Calculated properties

## tetragonal FeInZr<sub>2</sub> in P4/mmm
HSE06 results
remark: doubtful: it relaxed to a cell whose proportions differ from the given one's by over 8%
minimum optical phonon frequency ω<sub>min</sub> at the Γ point (imaginary modes negative): -258.6 1/cm

## tetragonal Br<sub>4</sub>CrRb<sub>2</sub> in I4/mmm
LDA results
remark: doubtful: it includes the strain energy of another functional's geometry
heat of formation: -1.47 eV per atom

## YPt2Au3 in Imm2
r²SCAN+SOC results
average volume per atom: 18.5 Å³/atom

## cubic Al<sub>8</sub>AuPt<sub>3</sub> in Pm-3m
GGA-PBEsol results
mean density of states in a window of roughly ±0.4 eV centred on E<sub>F</sub>: 0.368 states/eV per atom

## orthorhombic Nb<sub>2</sub>PtSi<sub>2</sub> in Immm, at the lattice parameters of Nb<sub>2</sub>NiSi<sub>2</sub>
GGA-PBEsol results
λ<sub>e</sub>-ph: 0.231
conduction-electron mean free path at 300 K: 10.68 nm

## ScGa2AlN4 in P3m1, -1.5% biaxial strain in the (0001) plane
HSE06 results
calculated band gap: 3.80 eV

## monoclinic Ba<sub>2</sub>BiNbO<sub>6</sub> in C2/m
GGA-PBEsol results
average volume per atom: 15.5 Å³/atom

## alpha-quartz silicon(IV) oxide
r²SCAN+D3(BJ)-ATM results
average volume per atom: 12.4 Å³/atom
experimental value: volume = 12.56 Å³/atom (diffraction)

## CsIrS2 in R-3m
r²SCAN results
electron band mass: 0.41 m0

## tetragonal Ag<sub>2</sub>SrZn<sub>2</sub> in I4/mmm
PET-MAD-S 1.6 (machine-learned potential) results
heat of formation: -0.23 eV per atom

## tetragonal AgMgSr in I4/mmm
HSEsol results
mean density of states in a window of roughly ±0.2 eV centred on E<sub>F</sub>: 0.604 states/eV per atom

## rhombohedral GeHgSe<sub>2</sub> in R3m
TASK results
calculated band gap: 0.20 eV

## orthorhombic CuIn<sub>3</sub>La<sub>4</sub> in Pmm2, uniaxial [010] strain of +0.5%
HISS+SOC results
calculated band gap: 0.00 eV

## orthorhombic Al<sub>4</sub>P<sub>3</sub>Sb in Amm2, uniaxial [100] strain of -3.6%
PET-OMAD-S (machine-learned potential) results
directionally averaged lattice thermal conductivity κ<sub>L</sub> at 300 K: 25.43 W m-1 K-1
mean phonon thermal conductivity κ<sub>ph</sub> at 300 K, excluding phonon-isotope scattering: 25.69 W m-1 K-1

## cubic Al<sub>2</sub>HfRu in F-43m
LDA results
average volume per atom: 15.1 Å³/atom

## tetragonal NbNiPdTa in P4mm
rSCAN results
calculated band gap: 0.00 eV